First-principles data

C6F4Cl2 in P2_1/c by HSE06+D3(BJ) (remark: doubtful: it includes the strain energy of another functional's geometry) => formation energy from the elements -0.65 eV atom⁻¹
In2AlPAs2 in P-3m1 by DFT-HSE06 (remark: doubtful: it includes the strain energy of another functional's geometry) => formation energy from the elements -0.13 eV atom⁻¹
TiTa2S2Se4 in P3m1 by MACE-MPA-0 (machine-learned potential) (remark: doubtful: it includes the strain energy of another functional's geometry) => formation energy from the elements -0.92 eV atom⁻¹
Cd3Zn4S5Se2 in R3m by DFT-r2SCAN => formation energy from the elements -0.83 eV atom⁻¹
Sn5SiC4 in R3m by r2SCAN+rVV10 => formation energy from the elements 0.69 eV atom⁻¹
BaMoSe3 in Pm-3m by PET-OMat-S (machine-learned potential) => formation energy from the elements -0.81 eV atom⁻¹
Ag7Cu in C2/m by vdW-DF3-opt2 (remark: doubtful: it includes the strain energy of another functional's geometry) => formation energy from the elements 0.04 eV atom⁻¹
CaH2Te2 in P-3m1 by rVV10 => formation energy from the elements -0.45 eV atom⁻¹
TaWSi2C4 in P3m1 by DFT-HSE06 (remark: doubtful: it includes the strain energy of another functional's geometry) => formation energy from the elements 0.12 eV atom⁻¹
SnPt2SeS2 in C2/m by DFT-PBEsol => formation energy from the elements -0.44 eV atom⁻¹
PbSnZnTe3 in I4mm by DFT-HSE06 (remark: doubtful: it includes the strain energy of another functional's geometry) => formation energy from the elements -0.29 eV atom⁻¹
UAu2 in Cmmm by PET-OMat-S (machine-learned potential) => formation energy from the elements -0.32 eV atom⁻¹
In5AlP3Sb3 in P3m1 by AM05 => formation energy from the elements -0.11 eV atom⁻¹
Na2AgPS4 in I-4 by DFT-PBEsol => formation energy from the elements -0.66 eV atom⁻¹
Mg2ZrRh4Ge in P4/mmm by DFT-PBEsol => formation energy from the elements -0.71 eV atom⁻¹
MnCoZrSi2 in I-4m2 by SOGGA => formation energy from the elements -0.77 eV atom⁻¹
TiS2 in P4_2/mnm by DFT-HSE06 (remark: doubtful: it includes the strain energy of another functional's geometry) => formation energy from the elements -1.31 eV atom⁻¹; vs experimental value: TiS2 (P-3m1): formation enthalpy = -407 kJ/mol (powder, thermochemical tables of Kubaschewski et al.)
PbBi2HfO6 in R3 by DFT-r2SCAN => formation energy from the elements -1.99 eV atom⁻¹
MgHg3Se3Te in Amm2 by MACE-MPA-0+D3(BJ) (machine-learned potential) => formation energy from the elements -0.39 eV atom⁻¹
ordered In2Se0.5S0.5 in R-3m by DFT-HSE06 (remark: doubtful: it includes the strain energy of another functional's geometry) => formation energy from the elements -0.30 eV atom⁻¹
Rb2K2Mg2SnSi in Amm2 by vdW-DF-cx (remark: doubtful: it includes the strain energy of another functional's geometry) => formation energy from the elements -0.14 eV atom⁻¹
Ba7Bi3N2 in I4/mmm by DFT-r2SCAN => formation energy from the elements -1.01 eV atom⁻¹
InGe2 in I4/mmm by DFT (LDA) => formation energy from the elements 0.22 eV atom⁻¹
ordered Rb0.5K0.5C in P-1 by DFT-PBEsol => formation energy from the elements 0.36 eV atom⁻¹